Calculated properties

ScInSiGeO₇ in P1, triclinic
functional: GLLB-SC
mean electron effective mass: 0.48 m_e

In₂S₂Se in Cc, monoclinic
functional: DFT-PBEsol
formation energy: -0.55 eV/atom

TaTiRu₃Co₃ in P4mm, tetragonal, -2% biaxial strain in the (001) plane
functional: DFT-PBEsol
calculated band gap: 0.00 eV

Pd₅NiSi₃ in Amm2, orthorhombic
functional: DFT-PBEsol
density of states within about 0.2 eV of the Fermi level: 0.224 states/eV per atom

WPtS2Se2 in Imm2
functional: MACE-MPA-0 (machine-learned potential)
volume: 21.9 Å³/atom

GeSi₃O₈ in P321, trigonal, P321 order with 12% unlike pairs
functional: DFT (r2SCAN)
formation energy: -2.72 eV/atom

Al₇N₂P₃As₂ in Cm, monoclinic, at 6 GPa
functional: GFN1-xTB (tight binding)
volume: 17.0 Å³/atom

Mn₂Au in I4/mmm, tetragonal
functional: DFT (LDA)
remark: not the ground state
net magnetic moment: 2.29 μB/atom

Ti₃Ag in Pm3̄m, cubic, +1% biaxial strain in the (001) plane
functional: EAM (force field)
volume: 18.1 Å³/atom
experiment: unstrained Ti3Ag (P4/mmm): volume 17.31 Å³/atom (diffraction)

Mg3Al2O6 in R3m, at 8 GPa
functional: PBE+D3
calculated smallest direct gap: 3.888 eV

SnGe2N4 in P21/m, -1.5% biaxial strain in the (100) plane
functional: LAK
calculated band gap: 2.00 eV

Ag₅CuSn₂ in Pm, monoclinic, +2.4% biaxial strain in the (001) plane, other dimensions held
functional: DFT-PBEsol
calculated band gap: 0.00 eV

HfTi₆C₇ in R3̄m, rhombohedral
functional: PET-OMat-S (machine-learned potential)
bulk modulus: 239 GPa

α-Si₃N₄ in P31c, trigonal, -3.6% biaxial strain in the (0001) plane, other dimensions held
functional: DFT-PBEsol
remark: without LO-TO splitting
highest zone-center phonon frequency: 1100 cm-1
experiment: unstrained Si3N4 (P31c): highest zone-centre phonon 1034 cm⁻¹ (powder, Raman spectroscopy at room temperature)

wurtzite MgO in P63mc, +2.4% uniaxial strain along [0001]
functional: DFT (r2SCAN)
lowest optical phonon at the zone centre (negative if imaginary): 185.7 cm⁻¹

Cu₂TlInSe₄ in I4̄, tetragonal
functional: PET-OMAD-S (machine-learned potential)
bulk modulus: 57 GPa